GaAl5P3As3 in P3m1
functional: CHGNet 0.3.0 (machine-learned potential)
average volume per atom: 22.0 Å³/atom

tetragonal potassium chlorostannate
functional: PET-OMAD-S (machine-learned potential)
average volume per atom: 27.5 Å³/atom
observed: volume 27.61 Å³/atom (diffraction)

rhombohedral perovskite lanthanum aluminum oxide, +2.4% [1-100] uniaxial strain, lateral dimensions fixed
functional: DFT-LDA
static dielectric constant: 26.7
observed: unstrained LaAlO3 (perovskite, R-3c): static permittivity 23 (ceramic, at microwave frequency)

MnHg2Ga2 in Fmmm
functional: DFT (PBE)
remark: not the ground state
net spin moment: 0.24 Bohr magnetons per atom

Ta-Co compound TaCo3 in R-3m
functional: EAM (force field)
average volume per atom: 12.3 Å³/atom
observed: volume 12.21 Å³/atom (diffraction)

indium copper oxide InCu7O4 in C2/m
functional: PBE+D3(BJ)
remark: doubtful: the gap is so narrow that the bands may be inverted
directional harmonic mean hole mass ⟨1/mh*⟩⁻¹: 1.412 m_e

InB7N8 in Cmm2
functional: DFT-LDA
calculated electronic band gap: 2.33 eV

ordered W0.5Mo0.5Se2 in P-6m2, +3.6% equibiaxial strain in (0001), other strain components zero
functional: GFN1-xTB (tight binding)
calculated electronic band gap: 0.57 eV
observed: W0.5Mo0.5Se2 (monolayer, P63/mmc): optical gap 1.57 eV (monolayer, 300 K, photoluminescence)

hafnium zirconium tungsten nitride Hf2ZrWN4 in Cmmm
functional: r2SCAN meta-GGA
average volume per atom: 11.3 Å³/atom

bismuth scandium aluminum oxide BiScAl2O6 in I-42m, pressurized to 8 GPa
functional: DFT (PBEsol)
calculated minimum direct band gap: 2.690 eV

magnesium zinc selenide Mg5ZnSe6 in Cmmm
functional: DFT (PBE)
average volume per atom: 20.6 Å³/atom

W2Ta2Se7Te in P3m1
functional: r2SCAN+rVV10
mean density of states in a window of roughly ±0.4 eV centred on EF: 0.370 states/eV per atom

ordered CuI0.25Cl0.75 in P-43m
functional: optB88-vdW
electron effective mass: 0.20 m_e

WMoO6 in P4cc
functional: HSE06@PBE
calculated electronic band gap: 2.46 eV

bismuth oxyselenide in I4/mmm, -1.6% [001] uniaxial strain
functional: PW91
calculated minimum direct band gap: 1.472 eV

ordered MgS0.875Se0.125 in P3m1, +1% [0001] uniaxial strain
functional: PBEsol+D3(BJ)
calculated minimum direct band gap: 2.583 eV